Computed values

As measured, KSbS2 (C2/c) has a thermal conductivity of 1.58 W/(m K) (300 K). With PET-MAD-S 1.6+D3(BJ) (machine-learned potential), we obtain for KSbS2 (C2/c) an orientation-averaged phonon thermal conductivity at 300 K of 1.567 W/mK and an average lattice thermal conductivity of the isotopically pure crystal at 300 K of 1.571 W/mK.

Experimentally, In0.75Ga0.25As (alloy, F-43m) has a thermal conductivity of 0.08 W/(cm K) (polycrystal, 300 K). With PET-OMat-S (machine-learned potential), we obtain for tetragonal ordered In$_{0.75}$Ga$_{0.25}$As (P$\bar{4}$m2, #115) an orientation-averaged phonon thermal conductivity at 300 K of 13.74 W/mK, a lattice thermal conductivity perpendicular to the c axis at 300 K of 14.15 W/mK, a lattice thermal conductivity in the c direction at 300 K of 12.91 W/mK and an average lattice thermal conductivity of the isotopically pure crystal at 300 K of 13.78 W/mK.

With PET-OMat-S (machine-learned potential), we obtain for rhombohedral B$_2$PSb (R3m, #160) (ε$_{biax}$ = +4.5% in the (0001) plane) an orientation-averaged phonon thermal conductivity at 300 K of 58.26 W/mK, a lattice thermal conductivity perpendicular to the c axis at 300 K of 53.67 W/mK, a lattice thermal conductivity in the c direction at 300 K of 67.44 W/mK and an average lattice thermal conductivity of the isotopically pure crystal at 300 K of 61.72 W/mK.

Calculations on Li2O (Fm-3m) (-0.5% uniaxial strain along [001]) with PET-MAD-S 1.6 (machine-learned potential) yield an orientation-averaged phonon thermal conductivity at 300 K of 28.35 W/mK, a lattice thermal conductivity perpendicular to the c axis at 300 K of 27.91 W/mK, a lattice thermal conductivity in the c direction at 300 K of 29.22 W/mK and an average lattice thermal conductivity of the isotopically pure crystal at 300 K of 29.84 W/mK.